First-principles data

| Formula | Symmetry | System | measured | Functional | Remark | Result |
|---|---|---|---|---|---|---|
| orthorhombic ZrGe₂WO₈ | Cmm2 | - | - | MACE-MPA-0 (machine-learned potential) | - | softest optical mode frequency at q = 0 (negative if unstable) 87.91 cm-1 |
| MgO | Fm-3m | -2.4% biaxial strain in the (001) plane | unstrained MgO (Fm-3m): volume = 9.33 Å³/atom (298 K, diffraction) | rigid-ion Morse (force field) | - | cell volume per atom 9.2 Å3/atom |
| monoclinic ordered MoSe₁.₂₅S₀.₇₅ | Cm | - | - | DFT (LDA) | doubtful: it includes the strain energy of another functional's geometry | ΔHf -0.86 eV atom⁻¹ |
| D03-ordered triiron aluminide | - | - | saturation moment per atom = 1.3 μB | MS2 | - | net spin moment 1.68 μB per atom |